DFT results

Calculations on α-titanium (P6_3/mmc, hexagonal) (shear strain of +3.6% between the [0001] and [1-100] directions) with PBEsol (remark: doubtful: differences from other cells or methods may come from unequal k-meshes, smearings or other settings; without LO-TO splitting) yield a highest optical phonon frequency at Γ of 195 cm⁻¹.
With HSE06, we obtain for a 2D form of ScSb3Se2Te4 (ΔL/L_0 = +4.8% along the in-plane direction orthogonal to a shortest lattice vector, other dimensions clamped) a calculated E_g^dir of 1.512 eV.
With PBE, we obtain for LuBiAl2O6 (P4/mmm, tetragonal) an atomic volume of 10.4 Å^3/atom.
With PBE+U, we obtain for Mn5SbCo2O12 (C2/m) a highest spin moment of any atom of 4.000 μ_B.
With GFN1-xTB (tight binding), we obtain for WTiS2Se2 (P3m1, trigonal) (under 1.5 GPa) a calculated E_gap of 0.00 eV.
Calculations on Cu4NH (P-43m, cubic) with PBEsol (remark: without LO-TO splitting) yield a highest optical phonon frequency at Γ of 1378 cm⁻¹.
Calculations on SnGe3O8 (Pmmm) (+1.5% biaxial strain in the (001) plane) with rigid-ion Morse (force field) yield an atomic volume of 10.3 Å^3/atom.
Calculations on BaSrZrNbO6 (F-43m, cubic) (+1.6% (110) biaxial strain) with PET-OMat-S (machine-learned potential) yield an atomic volume of 14.7 Å^3/atom.
With MACE-MPA-0+D3(BJ) (machine-learned potential), we obtain for ScAl5N6 (R32, rhombohedral) a C44 of 196.5 GPa, a ν_H of 0.283, a longitudinal acoustic velocity (polycrystalline average) of 9.958 km/s, an isotropic aggregate V_S of 5.474 km/s and a θ_D^el of 837.1 K.
With r²SCAN, we obtain for LiTlF4 (R-3m, rhombohedral) a harmonic mean of the directional hole effective masses of 4.292 mₑ.
With PET-MAD-S 1.6+D3(BJ) (machine-learned potential), we obtain for BiSbS3 (R3m, rhombohedral) an atomic volume of 25.0 Å^3/atom.
Calculations on simple cubic bismuth with r²SCAN yield a bulk elastic modulus of 50 GPa. As measured, Bi (R-3m) has a bulk modulus of 32.6 GPa.
Calculations on Cu2ZnPbS4 (I-42m, tetragonal) with r2SCAN+D3(BJ) (remark: doubtful: it includes the strain energy of another functional's geometry) yield a formation energy per atom of -0.52 eV per atom.
With PBE+D3(BJ), we obtain for NaH (Fm-3m) (+2% biaxial strain in the (001) plane) (remark: doubtful; without LO-TO splitting) a highest optical phonon frequency at Γ of 651 cm⁻¹. As measured, unstrained NaH (Fm-3m) has a highest zone-centre phonon of 500.3 cm⁻¹ (powder, zone-centre TO phonon).
Calculations on Nd2NiO4 (Fmmm, orthorhombic) (under 10 GPa) with HSE06 yield a highest spin moment of any atom of 2.864 μ_B. As measured, Nd2NiO4 (low-temperature tetragonal (LTT) Ruddlesden-Popper, P42/ncm) at ambient pressure has an ordered moment of 3.2 μB (powder, for Nd, 1.5 K, earlier experiment).
Calculations on GeSiCSn (P3m1, trigonal) with rev-vdW-DF2 yield a mean density of states in a window of roughly ±0.2 eV centred on E_F of 0.180 states/eV per atom.